Computed values

According to DFT (PBEsol), zinc-blende gallium antimonide has a volume per atom of 28.5 Å^3/atom. According to SevenNet-0 (machine-learned potential), Sc3NiBC3 in Cm (remark: without LO-TO splitting) has a highest Γ-point phonon frequency of 1046 1/cm. At the DFT (PBEsol) level, ordered Sn0.625Si0.375 in P3m1, #156 (biaxially strained by +0.75% in the (0001) plane) shows a volume per atom of 28.8 Å^3/atom. According to DFT-LDA, ordered GeS0.25Se0.75 in Pm, #6 (biaxially strained by -1% in the (001) plane) has a volume per atom of 20.8 Å^3/atom. At the GW (G₀W₀@PBE) level, ordered Mg0.75Zn0.25O in Cmmm, #65 shows a calculated E_gap of 5.30 eV. At the DFT (PBEsol) level, PbZrBa2O6 in Fm-3m, #225 shows a bulk modulus of 142 GPa. At the DFT (PBEsol) level, LuAgS2 in I41/amd (-0.8% biaxial strain in the (100) plane) shows an effective mass of electrons of 0.25 m_0. At the rev-vdW-DF2 level, GaB3N2As2 in Pmm2, #25 shows a largest Ga–ligand distance in the first coordination shell of 1.811 Å. At the SCAN level, Ni2CoHf2Si4 in Imm2, #44 (at 5 GPa) shows a volume per atom of 14.5 Å^3/atom. At the DFT (PBEsol) level, NiSbS2Te2 in P-6m2 shows a ρ of 6.173 g cm⁻³, an avg. NN distance rNN of 2.606 Å, a cell parameter a of 3.576 Å, a length of lattice vector c of 12.14 Å and a mean distance d_avg of the 6 nearest atoms from the Ni site of 2.325 Å. At the PET-OMAD-S (machine-learned potential) level, B2 ruthenium aluminide in Pm-3m, #221 (+1% uniaxial deformation along [111]) shows a softest optical mode frequency at q = 0 (negative if unstable) of 302.3 1/cm. At the DFT-LDA level, W4S7Te in Cm (+1.6% uniaxial strain along [100]) shows a calculated direct band gap of 1.493 eV. At the DFT-LDA level, ordered PbS0.5Se0.5 in R-3m, #166 shows a volume per atom of 26.1 Å^3/atom. At the DFT (PBEsol) level, AuCu3-type In3Sc (biaxially strained by -2% in the (001) plane) shows a volume per atom of 21.5 Å^3/atom. Experiment gives unstrained In3Sc (Pm-3m) a volume of 22.18 Å³/atom (diffraction). At the MACE-MPA-0 (machine-learned potential) level, Ti2Cr2AlN3 in P63mc shows a softest optical mode frequency at q = 0 (negative if unstable) of 58.92 1/cm. According to DFT (PBEsol), Ga4As3Bi in Pmm2, #25 (at 4 GPa) has a mean density of states in a window of roughly ±0.2 eV centred on EF of 0.014 states/eV per atom. At the RPBE level, MnMgF4 in Cmmm, #65 (+2% uniaxial deformation along [010]) shows a maximum local spin moment of 4.676 μB, a strain energy of 2.335 meV per atom and a tension-positive uniaxial stress of 2.743 GPa. According to r2SCAN meta-GGA, perovskite calcium titanium oxide in Pnma, #62 has a volume per atom of 11.2 Å^3/atom. Measurements on it find a volume of 11.17 Å³/atom (diffraction). According to MACE-MPA-0+D3(BJ) (machine-learned potential), AlGaS3 in C2/m, #12 has a softest optical mode frequency at q = 0 (negative if unstable) of -46.89 1/cm. At the DFT (PBEsol) level, InAg in P-6m2, #187 shows a mean density of states in a window of roughly ±0.2 eV centred on EF of 0.279 states/eV per atom and an average electron speed at the Fermi level of 11.63 10⁵ m/s. According to rev-vdW-DF2, GeBr4 (germanium(IV) bromide) in P-43m, #215 (biaxially strained by +4.5% in the (001) plane) has a calculated E_gap of 2.06 eV. At the MACE-MPA-0 (machine-learned potential) level, CoPtSi2 in Pmn2_1, #31 shows a volume per atom of 13.5 Å^3/atom. At the PBE+D3(BJ) level, ordered MoS0.75Se0.75Te0.5 in P3m1, #156 (biaxially strained by +1.6% in the (0001) plane) shows a cell parameter a of 3.328 Å, a length of lattice vector c of 25.29 Å, a ρ of 6.655 g cm⁻³, an avg. NN distance rNN of 2.520 Å, a shortest S–neighbor distance in the first coordination shell of 2.434 Å and a largest S–ligand distance in the first coordination shell of 2.445 Å. According to rVV10, Ge4NF4Cl in Cm, #8 has a volume per atom of 20.2 Å^3/atom. According to DFT (PBEsol), ZnSiN2 (zinc silicon nitride) in R3m, #160 (biaxially strained by -1.6% in the (0001) plane) has a cell parameter a of 3.010 Å, a length of lattice vector c of 15.62 Å, a ρ of 4.938 g cm⁻³, an avg. NN distance rNN of 1.769 Å, a shortest N–neighbor distance in the first coordination shell of 1.648 Å and a largest N–ligand distance in the first coordination shell of 2.085 Å. At the PET-OMAD-S (machine-learned potential) level, SnBaO2 in P4mm, #99 (biaxially strained by -0.75% in the (001) plane) shows a strain energy of 0.635 meV per atom and a ⟨σ∥⟩ (tension positive) of -0.798 GPa. According to GFN1-xTB (tight binding), TaMo3Se8 in Imm2 has a softest optical mode frequency at q = 0 (negative if unstable) of 14.60 1/cm. According to DFT (PBEsol), KLuS2 (potassium lutetium sulfide) in R-3m, #166 (at 0.5 GPa) has a calculated E_gap of 2.01 eV. In the lab, KLuS2 (R-3m) shows an optical gap of 4.03 eV (at room temperature, by photoluminescence excitation, on Eu-doped single-crystalline platelets). According to PET-OMat-S (machine-learned potential), FeIr3 in Pm-3m (remark: not the ground state) has a bulk modulus of 149 GPa. At the DFT (PBE) level, Si8C7Ge in Pm, #6 (+2.4% uniaxial deformation along [001]) shows a mean density of states in a window of roughly ±0.4 eV centred on EF of 0.080 states/eV per atom, a strain energy of 7.043 meV per atom and a tension-positive uniaxial stress of 8.383 GPa. According to CHGNet 0.3.0 (machine-learned potential), zinc-blende GaP in F-43m (at 4 GPa) has a volume per atom of 19.9 Å^3/atom. When GaP (F-43m) at ambient pressure is measured, the volume is 20.24 Å³/atom (diffraction). According to DFT (PBE), Cd3Hg2ZnTe6 in P3m1 (remark: doubtful: the gap is so narrow that the bands may be crossed or inverted) has a calculated direct band gap of 0.096 eV.